Calculated properties

[DFT (PBEsol)] Ti-Ta-Al compound TiTaAl2 (space group Cmmm, #65): lattice constant a = 5.595 Å, b = 8.172 Å, unit-cell edge length c = 2.806 Å
[DFT (PBEsol)] cadmium zinc selenide (CdZn4Se5) (space group R3m, #160), Sb_Se (site 3 of 5), Sb doping level: 6.67%: lattice constant a = 4.056 Å, unit-cell edge length c = 50.20 Å, ⟨d_NN⟩ (dopant site, 4-fold coordination) = 2.562 Å, volume change per atom = 1.465 %
[DFT (PBEsol)] ErTaO4 (erbium tantalate) (space group I-4m2, #119), (100) surface plane, 4.0 Å thick layer: maximum site-projected spin moment = 2.851 μB
[HSE06@PBE] zincblende indium phosphide (space group F-43m, #216), (110) surface plane, 16.8 Å thick layer: conduction band minimum below the vacuum level = 4.09 eV; vs expt.: electron affinity = 4.4 eV ((110) face, derived from the photoelectric threshold)
[DFT (PBEsol)] Ba2FeNbO6 (barium iron niobate) (space group P4/mmm, #123), N_O (next to 2 Nb), N doping level: 16.7%: lattice constant a = 4.036 Å, unit-cell edge length c = 7.899 Å, ⟨d_NN⟩ (dopant site, 2-fold coordination) = 2.015 Å, volume change per atom = -2.294 %
[PBEsol+U] cubic strontium titanate: cell volume per atom = 12.1 Å3/atom; vs expt.: volume = 11.85 Å³/atom (diffraction)
[PET-MAD-S 1.6 (machine-learned potential)] zincblende mercury selenide (space group F-43m, #216), (110) surface plane, 4.4 Å thick layer: surface formation energy = 0.18 J/m2
[rSCAN] CGeSi2 (space group P3m1, #156) (remark: doubtful: it includes the strain energy of another functional's geometry): ΔE_mix vs. P63mc SiC and P63mc SiGe = 530.3 meV atom⁻¹
[DFT (PBEsol)] sodium lithium chloride (NaLiCl2) (space group R-3m, #166), (11-20) surface plane, 5.6 Å thick layer: average nearest-neighbor distance ⟨d_NN⟩ = 2.523 Å, z_max − z_min of the slab's atomic positions = 3.895 Å, closest atom–atom distance = 2.418 Å
[PBE+D3(BJ)] Al2As3Ga3Sb2 (space group R3m, #160), (11-20) surface plane, 4.1 Å thick layer: ionization energy = 5.07 eV
[DFT (PBEsol)] Br4Cl2Rb2Sn (space group I4/mmm, #139): highest zone-center phonon frequency of the computed cell = 287.7 cm⁻¹, ΔE_mix vs. Fm-3m Rb2SnBr6 and Fm-3m Rb2SnCl6 = 3.790 meV atom⁻¹
[revPBE] Na-Hg compound NaHg2, slab model of the (10-10) surface, thickness ≈ 14 Å, Al substituted for the outermost Hg (remark: doubtful): DOS near E_F (about ±0.2 eV) = 0.446 states/eV per atom
[PBE+D3(BJ)] AsGaP2Sb2 (space group Cm, #8), freestanding sheet, 2L (remark: doubtful): vacuum work function = 4.01 eV
[r2SCAN meta-GGA] Cd2HgSTe2 (space group Imm2, #44), (010) surface plane, 4.5 Å thick layer: theoretical lowest direct band-gap energy E_dir = 1.761 eV
[HSE06@PBE] alpha-mercurous molybdate, freestanding sheet, 1L: ionization energy = 7.66 eV
[DFT (PBE)] Ba2O8TeW (space group I-4, #82): density = 5.627 g/cc, average nearest-neighbor distance ⟨d_NN⟩ = 1.978 Å, lattice constant a = 5.723 Å, unit-cell edge length c = 12.87 Å, average bond length from W to its 4 closest atoms = 1.796 Å